Calculated properties

## GaAl4P5 (I-4)
r²SCAN+D3(BJ) results
remark: doubtful: it includes the strain energy of another functional's geometry
E$_{f}$: -0.7 eV atom⁻¹

## ErCoGa$_{5}$ (#123)
MACE-MPA-0 (machine-learned potential) results
E$_{f}$: -0.5 eV atom⁻¹

## Hf$_{2}$Mo$_{2}$C$_{3}$N (#160)
PET-MAD-S 1.6 (machine-learned potential) results
E$_{f}$: -0.7 eV atom⁻¹

## TaSbO5 (P1), P1 order with 33% unlike pairs
GGA-PBEsol results
E$_{f}$: -2.1 eV atom⁻¹

## Ti$_{3}$Si$_{3}$N$_{8}$ (#146)
RPBE results
remark: doubtful: it includes the strain energy of another functional's geometry
E$_{f}$: -0.8 eV atom⁻¹

## InGeSbTe$_{4}$ (#119)
SevenNet-0 (machine-learned potential) results
E$_{f}$: -0.1 eV atom⁻¹

## Cs$_{3}$GaCl$_{6}$ (#225)
PBE+D3(BJ) results
E$_{f}$: -1.8 eV atom⁻¹

## LiAu$_{2}$N (#123)
MACE-MPA-0 (machine-learned potential) results
E$_{f}$: 0.2 eV atom⁻¹

## Pb$_{4}$SnSeTe$_{4}$ (#160)
r²SCAN results
remark: doubtful: it includes the strain energy of another functional's geometry
E$_{f}$: -0.5 eV atom⁻¹

## BaCaRu$_{2}$O$_{6}$ (#121)
GGA-PBEsol results
remark: doubtful: it includes the strain energy of another functional's geometry
E$_{f}$: -1.9 eV atom⁻¹

## AlB2-type MgB$_{2}$
WC results
E$_{f}$: -0.1 eV atom⁻¹
experimental value: formation enthalpy -51.5 kJ/mol, or -0.178 eV/atom (calorimetry)

## IrOTe (#156)
GGA-PBEsol results
remark: doubtful: it includes the strain energy of another functional's geometry
E$_{f}$: 0.1 eV atom⁻¹